## Ac4BrClN2O2 (Cm, No. 8)
r2SCAN+D3(BJ)-ATM results
remark: doubtful: it includes the strain energy of another functional's geometry
formation energy per atom: -2.7 eV/atom

## strontium gallium germanide (Sr2GaGe) (Amm2, No. 38), using the Ca2GaGe cell parameters
r²SCAN results
remark: doubtful
intrinsic resistivity at 300 K: 87 μΩ cm

## orthorhombic Ba2SiO4 (Pnma)
rigid-ion Morse (force field) results
V/N: 17 Å³ per atom
experiment: volume 15.84 Å³/atom (diffraction)

## hafnium titanium tin oxide (HfTiSnO6) (P312, No. 149)
r²SCAN results
total (electronic + ionic) dielectric constant: 32

## orthorhombic N2SiZn (Pna21, No. 33), +0.5% equibiaxial strain in (001)
r2SCAN+D3(BJ) results
frequency of the lowest Γ-point optical mode (negative values denote imaginary frequencies): 145.2 cm⁻¹
mean high-frequency relative permittivity: 4.786
static refractive index n(0) averaged over directions: 2.188
experiment: N2SiZn (Pna21): refractive index 2.18 (film, at 676.4 nm, in the basal plane, TM guided mode, assumed to be n_y)

## Mg-Hf-Ti compound MgHf2Ti (P4/mmm, No. 123)
LAK results
V/N: 22 Å³ per atom

## silver thallium selenide (AgTlSe2) (R-3m, No. 166), -1.2% equibiaxial strain in (11-20)
r²SCAN results
V/N: 23 Å³ per atom
experiment: unstrained AgTlSe2 (P-31m): volume 28.01 Å³/atom (diffraction)

## Pd-In compound Pd5In (Cmmm, No. 65)
GGA-PBEsol results
V/N: 15 Å³ per atom

## Fe-Pd compound Fe2Pd (Cmmm, No. 65)
PBEsol+DMFT results
largest long-lived d-shell local moment in the paramagnetic state: 2.427 μB
max. instantaneous d moment: 2.701 μB

## Cu2MgS2SiTe2 (Fmm2, No. 42)
HSE06 results
highest Γ-point phonon frequency of the simulation cell: 453.2 cm⁻¹

## beryllium silver lead sulfide (BeAg2PbS4) (I-4, No. 82)
PET-OMAD-S (machine-learned potential) results
remark: without LO-TO splitting
highest optical phonon frequency at Γ: 514 cm⁻¹

## Pd6InSb (P-6m2)
r²SCAN results
a-axis lattice constant: 5.680 Å
lattice parameter c: 4.596 Å
ρ_calc: 11.32 g/cm3
mean nearest-neighbor separation: 2.822 Å

## LiAsN2 (I-42d)
revTPSS results
remark: doubtful
hole conductivity effective mass (directional harmonic mean): 0.638 m₀

## HgMg3STe3 (P3m1, No. 156)
GGA-PBEsol results
bulk modulus K: 40 GPa

## lanthanum yttrium bismuth antimonide (La2Y2BiSb) (Imma, No. 74)
HSE06 results
calculated band gap Eg: 0.0 eV

## lithium gallium telluride (LiGaTe2) (I4/mcm, No. 140)
HSE06 results
frequency of the lowest Γ-point optical mode (negative values denote imaginary frequencies): -119.4 cm⁻¹

## Sr2MgZr3N6 (C2/m)
r²SCAN results
remark: doubtful: the cell and its end members may not have kept one structure
enthalpy of mixing ΔH_mix from the R-3m end members SrZrN2 and MgZrN2: 73.62 meV atom⁻¹

## AgSSeY (P3m1, No. 156), superlattice with a 3 + 3 repeat
r²SCAN results
V/N: 25 Å³ per atom

## Pt-Ag-Ga compound Pt2AgGa2 (P-3m1, No. 164)
r²SCAN results
formation energy per atom: -0.4 eV/atom

## monoclinic AlNbO4
GGA-PBEsol results
remark: without LO-TO splitting
highest optical phonon frequency at Γ: 928 cm⁻¹

## LaAuZnGa2 (I-4m2)
HSE06 results
frequency of the lowest Γ-point optical mode (negative values denote imaginary frequencies): 44.65 cm⁻¹

## VGe (P213)
r²SCAN results
V/N: 14 Å³ per atom

## Pt-Ni-Ru compound Pt2NiRu5 (I4/mmm, No. 139)
r²SCAN results
average DOS within approximately ±0.2 eV of the Fermi level: 1.194 states/eV per atom

## rhodium aluminum sulfide (RhAl3S6) (R-3, No. 148), uniaxial [0001] strain of +1.6%
GGA-PBEsol results
remark: doubtful
total (electronic + ionic) dielectric constant: 17

## barium strontium oxide (BaSr4O5) (C2/m, No. 12)
r2SCAN+D3(BJ) results
mean high-frequency relative permittivity: 3.610
static refractive index n(0) averaged over directions: 1.900

## lanthanum gold zinc germanide (LaAuZn2Ge) (I4mm, No. 107)
PET-OMat-S (machine-learned potential) results
frequency of the lowest Γ-point optical mode (negative values denote imaginary frequencies): 60.91 cm⁻¹

## Ta-Ga compound Ta2Ga (I4/mmm, No. 139)
r²SCAN results
ρλ figure of merit for basal-plane transport: 13.35 10⁻¹⁶ Ω m²
ρλ product along [001]: 10.13 10⁻¹⁶ Ω m²

## Be4CN8Si3 (C2, No. 5), uniaxial [001] strain of -3.6%
PET-OMAD-S (machine-learned potential) results
V/N: 8 Å³ per atom

## Cu2SiS3 (Imm2)
r2SCAN+rVV10 results
formation energy per atom: -0.6 eV/atom

## scandium niobium tin germanide (Sc4Nb4SnGe3) (I4mm, No. 107)
AM05 results
remark: doubtful: it includes the strain energy of another functional's geometry
formation energy per atom: -0.6 eV/atom

## BeGeN2 (I-42d), +0.8% biaxial strain in the (100) plane
TM results
remark: doubtful: the cell isn't fully relaxed
elastic strain energy: 1.158 meV atom⁻¹
mean biaxial stress (tension positive): 2.740 GPa

## gallium aluminum nitride (Ga3AlN4) (I-42m, No. 121), +2.4% equibiaxial strain in (001)
GGA-PBEsol results
frequency of the lowest Γ-point optical mode (negative values denote imaginary frequencies): 204.1 cm⁻¹
orientation-averaged phonon thermal conductivity at 300 K: 94.65 W/m·K
in-plane (⊥ c) lattice thermal conductivity at 300 K: 96.65 W/m·K
κL along the c axis at 300 K: 90.64 W/m·K
direction-averaged lattice contribution to the thermal conductivity at 300 K with every element isotopically pure: 101.3 W/m·K